First-principles data

Crystal & Symmetry & Functional & Remark & Formation energy [eV per atom] & lab value \\
\hline
La$_2$RuAl$_8$ & P4/mmm, #123 & DFT-PBEsol & doubtful: it includes the strain energy of another functional's geometry & -0.39 & - \\
CsKAgInCl$_6$ & P4$_2$/mmc, #131 & DFT-PBEsol & - & -1.40 & - \\
Cd$_2$SeS & Ima2, #46 & DFT-PBE & - & -0.62 & - \\
Sr$_2$BiTaO$_6$ & R$\bar{3}$, #148 & AM05 & doubtful: it includes the strain energy of another functional's geometry & -2.50 & - \\
NaPt$_4$Sb$_2$ & R$\bar{3}$m, #166 & DFT-PBE & - & -0.28 & - \\
TiSn$_3$S$_8$ & R$\bar{3}$m, #166 & LAK & doubtful: it includes the strain energy of another functional's geometry & -0.72 & - \\
Ta$_2$Ag & P$\bar{3}$m1, #164 & DFT (LDA) & - & 0.35 & - \\
Pt2Ir2SiGe3 & Pm & DFT (LDA) & - & -0.49 & - \\
Pd2In3 & P-3m1 & DFT-PBE & doubtful: it includes the strain energy of another functional's geometry & -0.43 & formation enthalpy = -276.1 kJ/mol (powder, 320 K, tin solution calorimetry) \\
CdIn$_2$SiO$_4$ & P$\bar{3}$m1, #164 & SevenNet-0 (machine-learned potential) & doubtful: it includes the strain energy of another functional's geometry & -1.11 & - \\
ScCu$_2$GaO$_4$ & P312, #149 & SCAN & doubtful: it includes the strain energy of another functional's geometry & -2.06 & - \\
rock-salt scandium monoarsenide & Fm$\bar{3}$m, #225 & DFT-PBE & - & -1.38 & formation enthalpy = -268 kJ/mol (298 K, thermochemical tables) \\
magnesium diselenite & C2/c, #15 & DFT (LDA) & doubtful: it includes the strain energy of another functional's geometry & -1.61 & - \\
Cs$_2$Cd$_2$Cl$_3$Br$_3$ & P$\bar{6}$m2, #187 & DFT-PBE & - & -1.46 & - \\
Nb$_2$Re$_2$S$_3$Se$_5$ & P3m1, #156 & SevenNet-l3i5 (machine-learned potential) & doubtful: it includes the strain energy of another functional's geometry & -0.49 & - \\
TiNbRu$_4$Al$_2$ & P4/mmm, #123 & PET-OMAD-S (machine-learned potential) & - & -0.72 & - \\